With r2SCAN, we obtain for SrO in P6_3/mmc a theoretical Eg (direct) of 3.03 eV. As measured, SrO (Fm-3m) has a smallest direct gap of 5.79 eV (at X, at an unstated temperature, by optical measurements, on a single crystal).

Calculations on AgRuTaO5 in P2_1/c with r2SCAN yield an enthalpy of formation of -1.80 eV/atom.

Calculations on WP2Se7 in P2_1 with r²SCAN+rVV10 yield a cell volume per atom of 27.7 A^3/atom.

With r²SCAN+rVV10, we obtain for Cu2Sn3SiN4 in R-3m an enthalpy of formation of 0.03 eV/atom.

With r2SCAN, we obtain for Tm2B31C4 in P-3m1 (remark: 4f moments left out) a maximum local moment m_max of 0.27 Bohr magnetons, a magnetization of 0.00 T, an absolute value of the spin polarization at EF of 0.00 % and a ferromagnetic stabilization energy relative to the lowest competing magnetic order of -11 meV per magnetic atom.

Calculations on Ca2ThTe4 in Cmmm with r²SCAN+rVV10 yield an enthalpy of formation of -1.67 eV/atom.

Calculations on CaMn2GeN4 in P2_1/c with r²SCAN+U yield a maximum local moment m_max of 3.83 Bohr magnetons, a magnetization of 0.00 T and a ferromagnetic stabilization energy relative to the lowest competing magnetic order of -152 meV per magnetic atom.

With r²SCAN+rVV10, we obtain for Sc2SiSe5 in Fddd a ρ of 4.36 g cm⁻³, an energy above the lowest-energy combination of other phases of 28 meV atom⁻¹ and a cohesive energy of 4.74 eV/atom.

Calculations on NdAlBi2 in P2_1/c with r²SCAN+rVV10 yield a ρ of 8.51 g cm⁻³, an energy above the lowest-energy combination of other phases of 41 meV atom⁻¹ and an electronic density of states at the Fermi level N(EF) of 0.24 per eV per atom.

With TASK, we obtain for Sm2MgS4 in Fd-3m (remark: 4f levels left out) a theoretical direct–fundamental bandgap difference (TASK) of 0.00 eV.

Calculations on Au3IrOF4 in C2 with r2SCAN yield an enthalpy of formation of -0.92 eV/atom.

With PBEsol against the same mixture relaxed again, we obtain for Ta30Ir7Cu3 in Pmmm (compare: mixture) an E(compound) − E(competing-phase mixture) in PBEsol of 31 meV atom⁻¹.

With r²SCAN+rVV10, we obtain for Er6CoBr10 in P-1 (remark: 4f moments left out; the magnetic order is undecided) a maximum local moment m_max of 0.30 Bohr magnetons, a magnetization of 0.02 T and a ferromagnetic stabilization energy relative to the lowest competing magnetic order of -1 meV per magnetic atom.

Calculations on BaIr2Al2 in I4/mmm with r2SCAN yield a ρ of 9.59 g cm⁻³, an energy above the lowest-energy combination of other phases of 188 meV atom⁻¹, a cohesive energy of 5.34 eV/atom and an electronic density of states at the Fermi level N(EF) of 0.48 per eV per atom.

With PET-MAD, harmonic, on a structure that the potential relaxed and DFT didn't, we obtain for YBiO in P4/nmm a frequency of the softest zone-centre optic mode with a machine-learning interatomic potential (negative when imaginary) of 9 1/cm, a maximum phonon frequency at Γ from a machine-learned interatomic potential (no NAC) of 624 1/cm, a lowest cell-doubling zone-boundary phonon frequency (MLIP, imaginary modes shown as negative) of -28 1/cm, a wavenumber of the largest imaginary mode from a machine-learned force field (written as negative, 0 if absent) of -28 1/cm and a maximum phonon frequency (machine-learning potential) of 624 1/cm.

Calculations on a (100)-oriented surface of CrGe in P2_13 with r2SCAN yield a WF of 4.31 eV.

Calculations on Zn2Nb2Se5 in P3 with r²SCAN+rVV10 (remark: the magnetic order is undecided) yield a magnetic moment per atom of 0.09 μB per atom.

With r2SCAN, we obtain for Tc7Al in P-6m2 (no spin) a ρ of 10.43 g cm⁻³, a cohesive energy of 6.00 eV/atom and an electronic density of states at the Fermi level N(EF) of 0.728 per eV per atom.

Calculations on H-phase Ti2AlN with r2SCAN yield an enthalpy of formation of -1.29 eV/atom.

Calculations on MgSnSb2 in R3m with r²SCAN+rVV10 yield a shear elastic modulus of 15 GPa and an elastic modulus (E) of 39 GPa.

With HSE06+D3, we obtain for Ge5Se4S in Cmcm a theoretical Eg (direct) of 0.41 eV and a ρ of 4.77 g cm⁻³.

With HSEsol, we obtain for NaBaInP2 in I-4m2 a cell volume per atom of 24.4 A^3/atom.

With r²SCAN+rVV10, we obtain for AuSbF2 in C2 a magnetic moment per atom of 0.00 μB per atom.

Calculations on Sr2RuNbO6 in P6_3/mmc with r2SCAN yield a magnetic moment per atom of 0.00 μB per atom.